{"formula": "tetragonal diniobium pentoxide", "sg": "No. 107", "xc": "r²SCAN", "magnetic moment per atom [μ_B/atom]": 0.00}
{"formula": "rhombohedral Sr4BaO5", "sg": "No. 166", "xc": "r²SCAN+rVV10", "formation energy from the elements [eV atom⁻¹]": -2.99}
{"formula": "B2 RhLu", "xc": "r²SCAN", "atomic volume [Å^3/atom]": 18.5, "experiment": "volume = 18.50 Å³/atom (diffraction)"}
{"formula": "monoclinic V4SnO12", "sg": "No. 5", "xc": "HSE06", "computed minimum direct energy gap [eV]": 4.48, "calculated density [g/cc]": 3.37, "formation energy ΔEcp relative to the most competing phases [meV per atom]": 40}
{"formula": "Ba2Bi2O5", "sg": "Pnnm", "xc": "r²SCAN+U", "magnetic moment per atom [μ_B/atom]": 0.00}
{"formula": "tetragonal trinickel silicide", "sg": "No. 82", "case": "neutral nickel vacancy", "xc": "r²SCAN", "M_tot(with vacancy) − M_tot(pristine) [μ_B]": 0.00}
{"formula": "triclinic Ga5Hg4KSe6S6", "sg": "No. 1", "xc": "r²SCAN", "atomic volume [Å^3/atom]": 25.5}
{"formula": "NaSr5GeSe5", "sg": "Pm", "xc": "r²SCAN", "computed band-gap energy [eV]": 1.78}
{"formula": "trigonal SnTa2Zr2C3Sb", "sg": "No. 156", "xc": "r²SCAN", "formation energy from the elements [eV atom⁻¹]": -0.63}
{"formula": "orthorhombic ZrYGe2", "sg": "No. 31", "xc": "r²SCAN+rVV10", "K0 [GPa]": 107}
{"formula": "monoclinic Al22Mg7O40", "sg": "No. 5", "xc": "HSE06", "computed band-gap energy [eV]": 6.38}
{"formula": "hexagonal W3TiCsSi8N16", "sg": "No. 187", "xc": "r²SCAN", "atomic volume [Å^3/atom]": 12.9}
{"formula": "hexagonal In2Mo2C", "sg": "No. 194", "xc": "r²SCAN", "formation energy from the elements [eV atom⁻¹]": -0.05}
{"formula": "hexagonal Nb3YO6", "sg": "No. 182", "xc": "r²SCAN", "computed band-gap energy [eV]": 1.72}
{"formula": "BaThSc2IrGeN", "sg": "P4/nmm", "xc": "r²SCAN", "magnetic moment per atom [μ_B/atom]": 0.00}
{"formula": "HoScRe3Os", "sg": "P63mc", "xc": "r²SCAN", "K0 [GPa]": 231}
{"formula": "trirutile VTa2O6", "xc": "r²SCAN+rVV10", "K0 [GPa]": 215}
{"formula": "wurtzite aluminium arsenide", "sg": "No. 186", "xc": "HSE06", "magnetic moment per atom [μ_B/atom]": 0.00}
{"formula": "trigonal W7TiSe8S8", "sg": "No. 156", "case": "(0001)-oriented surface", "xc": "r²SCAN+D4", "surface energy γ [J/m2]": 0.18}
{"formula": "Chevrel-phase Mo6YS8", "case": "(11-20)-oriented surface, slab: large", "xc": "r²SCAN", "C adsorption energy (r2SCAN) [eV]": 3.40}
{"formula": "rhombohedral AlBe3CuO5", "sg": "No. 160", "xc": "r²SCAN", "atomic volume [Å^3/atom]": 8.0}
{"formula": "orthorhombic SnCoDy", "sg": "No. 62", "xc": "r²SCAN", "modulus of elasticity in shear [GPa]": 50, "modulus of elasticity in tension [GPa]": 124}
{"formula": "triclinic SnBeMg11Si11As24", "sg": "No. 1", "xc": "r²SCANh", "formation energy from the elements [eV atom⁻¹]": -0.41}
{"formula": "NiHf(BO3)2", "sg": "P2/c", "xc": "r²SCAN+U", "magnetic moment per atom [μ_B/atom]": 0.00}